ZrPd3 [Pm-3m] was studied in r²SCAN, where its ΔHf equals -0.82 eV atom⁻¹. Experiment gives ZrPd3 (P63/mmc) a formation enthalpy of -337.6 kJ/mol (powder, direct synthesis calorimetry). Mg3Ag2Al7 [R-3m] was studied in r²SCAN, where its ε2^inter(3 eV) equals 11 and its ε2^inter(5 eV) equals 2.3.